compound	space group	system	functional	remark	result	experiment
Ru2Al3	I4/mmm	neutral Al vacancy defect (Vac_Al) (next to 6 Al and 8 Ru), periodic cell with 45 atoms	DFT-r2SCAN	-	DOS near E_F (about ±0.4 eV) 0.353 states/eV per atom	-
TaW3	R-3m	-	DFT-PBE	-	DOS near E_F (about ±0.2 eV) 0.363 states/eV per atom; ⟨v_F⟩ 7.486 10⁵ m/s; G_H 123.5 GPa; Hill Young's modulus E_H 322.4 GPa; elastic stiffness c11 439.3 GPa; elastic stiffness c12 191.8 GPa	-
SnPtSe4	P-3m1	substitutional In impurity at the Sn site (In_Sn), 1-in-4 replacement	SCAN	-	DOS near E_F (about ±0.4 eV) 0.154 states/eV per atom	-
ZrTi2N3	P-3m1	neutral Zr on the Ti site (Zr_Ti), 24-atom supercell, referenced to the pure elements	PBE+rVV10L	doubtful: it includes the strain energy of another functional's geometry	E_f 0.17 eV	-
WMoTe3Se	-	atomically thin sheet	rev-vdW-DF2	doubtful	ionization potential (IP) 5.22 eV	-
Ca2NI	R-3m	(11-20) surface, 5.6 Å film	DFT-PBEsol	-	mean nearest-neighbor separation 2.525 Å; extent of the slab's atomic coordinates along the surface normal 4.782 Å; separation of the closest pair of atoms 2.182 Å	-
Co2AgCu	Cm	(010) surface, 7.7 Å film	vdW-DF-cx	-	total magnetic moment per atom 0.82 μB per atom	-
alpha-Sn	Fd-3m	-	DFT-PBE	-	compression modulus 36 GPa	bulk modulus 43 GPa (diamond cubic (alpha))
Hf3TiN4	Pm-3m	-	PET-OMat-S (machine-learned potential)	-	average volume per atom 11.2 Å3/atom	-
CdHgZn2Cl8	-	sheet	HSE03	-	electron affinity 4.59 eV	-
ZrTiS4	P-3m1	neutral Ti vacancy defect (Vac_Ti), 24-atom supercell, referenced to the pure elements	PET-OMat-S (machine-learned potential)	doubtful: it includes the strain energy of another functional's geometry	E_f 7.36 eV	-
ZrNbC2	R-3m	(11-20) surface, 6.5 Å film	DFT-PBE	-	work function Φ 3.52 eV	-
RuRh	R-3m	neutral Rh vacancy defect (Vac_Rh), Ru-rich environment, 32 atoms per supercell	TPSS	doubtful: it includes the strain energy of another functional's geometry	E_f 3.13 eV	-
CdHgSTe	P3m1	(11-20) surface, 4.4 Å film	DFT-PBE	-	ionization potential (IP) 5.54 eV	-
Pb3HgSeTe3	Amm2	(010) facet, slab thickness = 12.1 Å	DFT-PBEsol	-	mean nearest-neighbor separation 2.845 Å; extent of the slab's atomic coordinates along the surface normal 12.20 Å; separation of the closest pair of atoms 2.733 Å	-
NaCl-type barium monotelluride	-	(110) facet, slab thickness = 14.7 Å	DFT-PBE	-	electron affinity 1.74 eV	BaTe (cubic, Fm-3m): electron affinity 1.43 eV (298 K)
chromium tetraboride	Immm	(110) facet, slab thickness = 7.2 Å	DFT (LDA)	doubtful	mean nearest-neighbor separation 1.754 Å; extent of the slab's atomic coordinates along the surface normal 5.505 Å; separation of the closest pair of atoms 1.628 Å	-
CoNi3Ge2Si2	Pm	Ga substituting for Ge (6-fold site), 12.5% Ga	DFT-PBEsol	-	lattice parameter a 5.287 Å; b lattice parameter 3.237 Å; unit cell dimension c 5.769 Å; average distance from the dopant site to its 6 nearest neighbors 2.398 Å; lattice volume change on a per-atom basis -0.079 %	-
chalcopyrite BeSnAs2	-	neutral As on the Sn site (As_Sn), periodic cell with 32 atoms	RPBE	-	calculated HOMO-LUMO gap 0.000 eV	-
Mg3SeTe2	I-4m2	neutral Mg vacancy defect (Vac_Mg) (next to 4 Te), 30-atom supercell, referenced to the pure elements	LAK	doubtful: it includes the strain energy of another functional's geometry	E_f 3.91 eV	-
titanium orthosilicate	P2	substitutional F impurity at the O site (F_O) (site 2 of 6), 1-in-24 replacement	DFT-PBEsol	-	lattice parameter a 5.846 Å; b lattice parameter 5.340 Å; unit cell dimension c 9.263 Å; average distance from the dopant site to its 2 nearest neighbors 1.928 Å; lattice volume change on a per-atom basis 0.983 %	-
SnGeSeTe	Pmc21	-	PBE0@PBE	-	calculated lowest direct bandgap 1.757 eV	-
BiIn3O6	R3	-	DFT-PBEsol	-	lattice parameter a 5.653 Å; unit cell dimension c 14.73 Å	-
PtS2	P-3m1	sheet, 2 layers	DFT-HSE06	-	calculated lowest direct bandgap 1.947 eV	-